Calculated properties

formula	space group	case	method	remark	result	measured
MgGeN2	P3m1	-	HSE06 hybrid DFT	-	computed lowest direct band-gap energy E_dir 1.363 eV	MgGeN2 (Pna21): band gap = 4.28 eV (film, optical transmittance)
cubic SnTe	-	(110) surface, 9.1 Å thin film	MS2	-	surface formation energy 0.30 J/m²	-
Al6 Ga1	C2/m	(100) surface, 14.1 Å thin film	DFT (PBEsol)	-	surface formation energy 1.04 J/m²	-
Bi1 K1 Mg1	P4/nmm	(100) surface, 9.7 Å thin film	BLYP	-	surface formation energy 0.31 J/m²	-
Se2 Ta1 Te2 W1	P3m1	Cl_{Se} (next to 3 W), 1 out of 8	rev-vdW-DF2	-	density of states within about 0.4 eV of the Fermi energy 0.492 states/eV per atom	-
C1 Hf1 N1 Nb1	R3m	neutral V_{Nb}, 28-atom host supercell	LAK	-	density of states within about 0.4 eV of the Fermi energy 0.238 states/eV per atom	-
In1 P1	-	(110) slab, thickness ≈ 8 Å	DFT (PBEsol)	-	electron affinity (EA) 3.97 eV	-
Ge1 Hf1 N4 Sn2	Cm	In_{Ge}, 1 out of 4	AM05	-	computed widest band gap in the vicinity of the Fermi level 1.365 eV; computed energy separation between the highest filled and lowest empty states 0.000 eV	-
Br1 Cl1 N2 Zr2	R3m	-	DFT-LDA	-	C13 19.42 GPa; C33 51.07 GPa; C44 10.90 GPa; Poisson's ratio (Voigt–Reuss–Hill average) 0.302	-
Al1 As2 Ga3 Sb2	Pm	-	r2SCAN meta-GGA	doubtful: it includes the strain energy of another functional's geometry	E_f -0.36 eV per atom	-
2H-ScCuO2	P63/mmc	-	DFT (PBEsol)	-	a 3.203 Å; c-axis length 11.28 Å; mass density 4.655 g/cm³; mean nearest-neighbour (NN) spacing 1.885 Å; minimum atomic pair distance r_min 1.811 Å	a = 3.218, c = 11.405 Å (250 K, diffraction)
SnGe	Pmma	neutral Sn vacancy, 32-atom cell, Ge-rich	DFT (PBEsol)	doubtful: it includes the strain energy of another functional's geometry	formation energy 1.53 eV	-
C1 Hf2 N3 Zr2	C2/m	-	DFT (PBE)	-	volume 12.2 Å^3/atom	-
C2 Si1 W1	P6₃mc	(112̄0) surface, 7.8 Å thin film	DFT-LDA	-	density of states within about 0.2 eV of the Fermi energy 0.301 states/eV per atom	-
Hf5Ga3	P63/mcm	neutral Hf-on-Ga antisite, 32-atom cell, Ga-rich	LAK	doubtful: it includes the strain energy of another functional's geometry	formation energy 3.66 eV	-
LuYOsAg	F-43m	(110) surface, 9.7 Å film	DFT (PBEsol)	-	workfunction 3.64 eV	-
Ca1 Mg1 S2	R3̄m	(101̄0) surface, 6.7 Å thin film	PBE+D3	-	valence band maximum below the vacuum level 5.09 eV	-
Cd3 S1 Se1 Te1	P3m1	Br_{S} (site 2 of 2), 1 out of 6	DFT (PBE)	-	substitution energy 0.32 eV	-
eta-AuSn₄	Ccce	(001) surface, 9.8 Å thin film	DFT (PBE)	-	surface formation energy 0.42 J/m²	-
demicheleite-(Cl) (BiSCl)	Pnma	P_{S}, P doping level: 12.5%	PBE+D3(BJ)	doubtful	net spin magnetic moment per cell 0.122 μ_B; maximum local spin moment 0.040 μ_B	-
Fe1 Pt1 Si2	P2₁	(001) surface, 9.3 Å thin film	revPBE	doubtful	workfunction 4.75 eV	-
Be1 S3 Se1 Zn3	P3m1	-	DFT (PBEsol)	-	volume 18.7 Å^3/atom	-
beta-Bi₂Ti₄O₁₁	-	Sb_{Bi}, 1 out of 4	HSEsol	-	computed widest band gap in the vicinity of the Fermi level 3.474 eV; computed energy separation between the highest filled and lowest empty states 3.474 eV	undoped Bi2Ti4O11 (monoclinic, C2/c): optical gap = 3.24 eV (powder, UV-Vis diffuse reflectance)
Cd2 S1 Se1	R3m	N_{S}, 1 out of 7	SevenNet-0 (machine-learned potential)	-	substitution energy 3.23 eV	-